{"formula": "B2 ZrRu", "sg": "No. 221", "xc": "revTPSS", "V/N [Å³/atom]": 17.0, "experiment": "volume 17.16 Å³/atom (diffraction)"}
{"formula": "KBaB5O9", "sg": "P21/c", "xc": "vdW-DF2", "V/N [Å³/atom]": 12.9, "experiment": "volume 12.29 Å³/atom (296 K, diffraction)"}
{"formula": "NaClO3 (sodium chlorate)", "sg": "No. 198", "xc": "vdW-DF-cx", "V/N [Å³/atom]": 14.5, "experiment": "volume 14.05 Å³/atom (diffraction)"}
{"formula": "9R-barium ruthenate", "sg": "No. 166", "xc": "DFT (PBEsol)", "V/N [Å³/atom]": 13.4, "experiment": "volume 13.78 Å³/atom (diffraction)"}
{"formula": "monoclinic NaSbS2", "sg": "C2/c", "xc": "r2SCAN+D4", "V/N [Å³/atom]": 23.8, "experiment": "NaSbS2 (P-1): volume 23.95 Å³/atom (diffraction)"}
{"formula": "Co3Al2Si3O12", "sg": "Ia-3d", "xc": "DFT (PBEsol)", "V/N [Å³/atom]": 9.3, "experiment": "volume 9.41 Å³/atom (diffraction)"}
{"formula": "L12 Mn3Ir", "xc": "RPBE", "V/N [Å³/atom]": 13.0}
{"formula": "tetragonal tungsten disilicide", "xc": "BLYP", "V/N [Å³/atom]": 14.3, "experiment": "volume 13.48 Å³/atom (diffraction)"}
{"formula": "manganese aluminate spinel", "xc": "AM05", "V/N [Å³/atom]": 9.8}
{"formula": "vacancy-ordered double perovskite cesium tellurium iodide", "xc": "r2SCAN meta-GGA", "V/N [Å³/atom]": 46.9}
{"formula": "CsCl-type nickel monoaluminide", "xc": "MS2", "V/N [Å³/atom]": 11.7, "experiment": "volume 11.96 Å³/atom (diffraction)"}
{"formula": "Cu2ZnGeSe4", "sg": "I-4", "xc": "BLYP", "V/N [Å³/atom]": 24.1, "experiment": "Cu2ZnGeSe4 (I-42m): volume 21.73 Å³/atom (diffraction)"}
{"formula": "rock-salt potassium fluoride", "xc": "r2SCAN meta-GGA", "V/N [Å³/atom]": 18.9, "experiment": "volume 19.11 Å³/atom (diffraction)"}
{"formula": "DyVO4", "sg": "I41/amd", "xc": "rVV10", "V/N [Å³/atom]": 13.7, "experiment": "volume 13.34 Å³/atom (diffraction)"}
{"formula": "K2Si2O5 (potassium disilicate)", "sg": "No. 9", "xc": "r2SCAN meta-GGA", "V/N [Å³/atom]": 15.3, "experiment": "volume 15.15 Å³/atom (150 K, diffraction)"}
{"formula": "Ho-Pt compound HoPt3", "sg": "No. 221", "xc": "PET-OMat (a learned potential that was trained on PBE), at its own relaxed structure and not DFT's", "V/N [Å³/atom]": 17.3, "experiment": "volume 16.71 Å³/atom (diffraction)"}